* Ba6Rh2As (space group C2/m): r2SCAN+rVV10 shear modulus 8.4 GPa, Young's modulus 22.7 GPa, Poisson ratio 0.35, density 5.50 g/cm³, hydrostatic bulk modulus 25.6 GPa, universal anisotropy index 7.2
* HfGa2Al (space group I-4m2): r²SCAN shear modulus 86.6 GPa, Young's modulus 208 GPa, Poisson ratio 0.20, density 8.51 g/cm³, hydrostatic bulk modulus 115 GPa, universal anisotropy index 0.57
* Ti$_{3}$Zn$_{2}$N (space group P4$_{1}$32): r²SCAN shear modulus 107 GPa, Young's modulus 260 GPa, Poisson ratio 0.22, density 6.02 g/cm³, hydrostatic bulk modulus 155 GPa, universal anisotropy index 0.04
* La$_{3}$Pd$_{2}$PtIn$_{3}$ (space group P$\bar{6}$2m): r²SCAN shear modulus 23.1 GPa, Young's modulus 63.5 GPa, Poisson ratio 0.37, density 8.93 g/cm³, hydrostatic bulk modulus 84.1 GPa, universal anisotropy index 1.8
* C$_{13}$H$_{11}$BrO$_{2}$ (space group P2$_{1}$): r2SCAN+rVV10 shear modulus 6.2 GPa, Young's modulus 16.1 GPa, Poisson ratio 0.30, density 1.79 g/cm³, hydrostatic bulk modulus 12.5 GPa, universal anisotropy index 2.9
* YNi$_{6}$Ge$_{4}$ (space group P$\bar{6}$m2): r²SCAN shear modulus 60.3 GPa, Young's modulus 161 GPa, Poisson ratio 0.34, density 8.21 g/cm³, hydrostatic bulk modulus 164 GPa, universal anisotropy index 0.10
* AgVAsO6 (space group C2/c): r²SCAN shear modulus 49.7 GPa, Young's modulus 130 GPa, Poisson ratio 0.30, density 5.44 g/cm³, hydrostatic bulk modulus 92.1 GPa, universal anisotropy index 1.4
* Sc2MgAg2 (space group P4/mbm): r²SCAN shear modulus 21.2 GPa, Young's modulus 58.1 GPa, Poisson ratio 0.37, density 5.24 g/cm³, hydrostatic bulk modulus 74.9 GPa, universal anisotropy index 0.12
* DyMgPd (space group P-62m): r²SCAN shear modulus 17.6 GPa, Young's modulus 49.2 GPa, Poisson ratio 0.39, density 7.59 g/cm³, hydrostatic bulk modulus 77.2 GPa, universal anisotropy index 0.34
* UWB$_{4}$ (space group Pbam): r²SCAN shear modulus 206 GPa, Young's modulus 481 GPa, Poisson ratio 0.17, density 12.2 g/cm³, hydrostatic bulk modulus 241 GPa, universal anisotropy index 0.30
* Ti$_{6}$PtBi$_{2}$ (space group P$\bar{6}$2m): r²SCAN shear modulus 45.0 GPa, Young's modulus 118 GPa, Poisson ratio 0.31, density 8.71 g/cm³, hydrostatic bulk modulus 103 GPa, universal anisotropy index 0.52
* BiCoSbO$_{6}$ (space group P4$_{2}$nm): r2SCAN+U shear modulus 78.8 GPa, Young's modulus 205 GPa, Poisson ratio 0.30, density 7.45 g/cm³, hydrostatic bulk modulus 168 GPa, universal anisotropy index 1.5
* SrRh6SiSb3 (space group P-6m2): r²SCAN shear modulus 73.1 GPa, Young's modulus 191 GPa, Poisson ratio 0.31, density 9.54 g/cm³, hydrostatic bulk modulus 164 GPa, universal anisotropy index 0.11
* TaNbCrMn (space group P4mm): r²SCAN shear modulus 97.1 GPa, Young's modulus 254 GPa, Poisson ratio 0.31, density 10.9 g/cm³, hydrostatic bulk modulus 217 GPa, universal anisotropy index 0.46
* W$_{3}$Mo (space group Cm): r²SCAN shear modulus 153 GPa, Young's modulus 395 GPa, Poisson ratio 0.29, density 17 g/cm³, hydrostatic bulk modulus 309 GPa, universal anisotropy index 0.06
* Na$_{2}$Y$_{3}$(TeO$_{3}$)$_{4}$Cl$_{3}$ (space group C2/c): r²SCAN shear modulus 26.1 GPa, Young's modulus 66.9 GPa, Poisson ratio 0.28, density 4.71 g/cm³, hydrostatic bulk modulus 48.1 GPa, universal anisotropy index 1.2
* Cu$_{6}$NbVTe$_{8}$ (space group P$\bar{4}$2m): r2SCAN+rVV10 shear modulus 23.7 GPa, Young's modulus 58.8 GPa, Poisson ratio 0.24, density 6.33 g/cm³, hydrostatic bulk modulus 37.7 GPa, universal anisotropy index 0.00
* K$_{2}$Co$_{3}$V$_{2}$O$_{8}$(OH)$_{2}$ (space group C2/m): r2SCAN+U shear modulus 31.8 GPa, Young's modulus 82.9 GPa, Poisson ratio 0.30, density 3.76 g/cm³, hydrostatic bulk modulus 66.5 GPa, universal anisotropy index 0.72
* Mg$_{3}$CuSn (space group Pmma): r²SCAN shear modulus 16.5 GPa, Young's modulus 44.7 GPa, Poisson ratio 0.35, density 4.15 g/cm³, hydrostatic bulk modulus 50.4 GPa, universal anisotropy index 2.6
* Ru2TiGa (space group P4/mmm): r²SCAN shear modulus 104 GPa, Young's modulus 270 GPa, Poisson ratio 0.30, density 9.52 g/cm³, hydrostatic bulk modulus 230 GPa, universal anisotropy index 0.15
* Hf$_{2}$TiPd (space group P4/mmm): r²SCAN shear modulus 46.4 GPa, Young's modulus 124 GPa, Poisson ratio 0.34, density 11.3 g/cm³, hydrostatic bulk modulus 127 GPa, universal anisotropy index 0.35
* NiH (space group Fm-3m): r²SCAN shear modulus 73.1 GPa, Young's modulus 197 GPa, Poisson ratio 0.35, density 7.96 g/cm³, hydrostatic bulk modulus 218 GPa, universal anisotropy index 0.16; vs observed: bulk modulus = 191 GPa (gamma2, fcc metal lattice with octahedral H (rocksalt), powder, 300 K, x-ray diffraction equation of state)
* Mg6In2Al (space group P-62m): r²SCAN shear modulus 20.7 GPa, Young's modulus 54.3 GPa, Poisson ratio 0.31, density 3.40 g/cm³, hydrostatic bulk modulus 47.4 GPa, universal anisotropy index 0.14
* AgCuPtO$_{4}$ (space group C2/m): r²SCAN shear modulus 36.7 GPa, Young's modulus 101 GPa, Poisson ratio 0.38, density 8.50 g/cm³, hydrostatic bulk modulus 141 GPa, universal anisotropy index 1.5